Computed values

Within r2SCAN, CsAuO (Cmcm, No. 63) (remark: doubtful) is found to have a directionally averaged hole effective mass (harmonic mean) of 1.921 m0. Na2SeS (P63mc, No. 186) (biaxial ε_∥ = -1.6%, (10-10) plane) was studied in LDA, where its strain energy per atom equals 2.286 meV per atom and its half-trace of the in-plane stress tensor (compression negative) equals -0.878 GPa. SrAg2Se2 (C2/c, No. 15) was studied in r2SCAN, where its mean atomic volume equals 25.8 A^3/atom. Within HSE06+D3, C2ZnN2 (I-42d) (at 4 GPa) is found to have a (V − V_0)/V_0 of -29.57 %. AgCu2PO4 (I-42m, No. 121) was studied in PBEsol, where its lowest optical phonon frequency at Γ (imaginary shown as negative) equals -85.31 cm⁻¹. monoclinic manganese metagermanate (FM ordering) was studied in PBEsol+U, where its maximum spin magnetic moment on a single atom equals 4.692 μ_B. As measured, MnGeO3 (C2/c) has an ordered moment of 4.29 μB (for Mn, 4 K, neutron powder diffraction). Within optB88-vdW, CrMoN2 (P4/mmm, No. 123) is found to have an enthalpy of formation of -0.64 eV per atom. Zr6ZnBi2 (P-62m, No. 189) was studied in LDA, where its D(E) averaged from about 0.2 eV below to about 0.2 eV above E_F equals 0.584 states/eV per atom.